Calculated properties

Task: estimate the MACE-MPA-0 (machine-learned potential) result for LaZrNbO6 (#149).
Answer: volume 15 Å^3/atom

Task: estimate the optB88-vdW result for Hg2GeSiAs4 (#82).
Answer: volume 26 Å^3/atom

Task: estimate the r2SCAN result for CuGeSb (#198).
Answer: volume 20 Å^3/atom

Task: estimate the PBEsol result for W3Ta (P4/mmm).
Answer: volume 16 Å^3/atom

Q: What does GFN1-xTB (tight binding) give for PbGe2Si5 (#160)?
A: The volume is 25 Å^3/atom.

Q: What does PBEsol give for Mn3Al2Sn (#164)?
A: The volume is 13 Å^3/atom.

Task: estimate the SevenNet-l3i5 (machine-learned potential) result for TaNbCo (#69).
Answer: volume 16 Å^3/atom

Q: What does MS2 give for SrRu2Ga3 (#191)?
A: The volume is 18 Å^3/atom.

Q: What does GAM give for Hg7Sn (#225)?
A: The volume is 34 Å^3/atom.

Task: estimate the HSE06+D3(BJ) result for WTa2S5Te (Cm).
Answer: volume 19 Å^3/atom

Task: estimate the r2SCAN result for Mg2HgBe2S5 (I-4m2) (at 1.5 GPa).
Answer: volume 19 Å^3/atom

Task: estimate the PET-OMat-S (machine-learned potential) result for WTi2SiC4 (#156).
Answer: volume 13 Å^3/atom

Q: What does PBEsol give for BaSr2W2O9 (#160)?
A: The volume is 13 Å^3/atom.

When LaOF (P4/nmm) is measured, the volume is 16.32 Å³/atom (diffraction).
Task: estimate the MACE-MPA-0 (machine-learned potential) result for LaOF (P4/nmm).
Answer: volume 14 Å^3/atom

Task: estimate the vdW-DF2 result for Ca4ZnCdAs4 (Cm).
Answer: volume 27 Å^3/atom

Task: estimate the rev-vdW-DF2 result for TaFeIr2 (I-4m2) (remark: not the ground state).
Answer: volume 14 Å^3/atom

Q: What does SevenNet-l3i5 (machine-learned potential) give for Hg2OTe (#122) (remark: doubtful: it relaxed to a cell whose proportions differ from the given one's by over 8%)?
A: The volume is 26 Å^3/atom.

Task: estimate the PBEsol result for Ba2Rh2Zn (#71).
Answer: volume 23 Å^3/atom

Task: estimate the PBEsol result for Cu5Ge (#155) (+1.6% equibiaxial strain in (0001)).
Answer: volume 12 Å^3/atom

In the lab, SiC (F-43m) shows a volume of 10.35 Å³/atom (diffraction).
Task: estimate the PBEsol result for 3C-carborundum.
Answer: volume 10 Å^3/atom

Task: estimate the r2SCAN+rVV10 result for PbSi3C3Sn (#6) (+2% equibiaxial strain in (001)).
Answer: volume 16 Å^3/atom

Task: estimate the SevenNet-l3i5 (machine-learned potential) result for Sr2As2O2Te3 (#12).
Answer: volume 27 Å^3/atom

Q: What does PET-OMat-S (machine-learned potential) give for BaSr3Al8 (P3m1)?
A: The volume is 24 Å^3/atom.

Task: estimate the PET-OMAD-S (machine-learned potential) result for In4NSb3 (Pmm2).
Answer: volume 29 Å^3/atom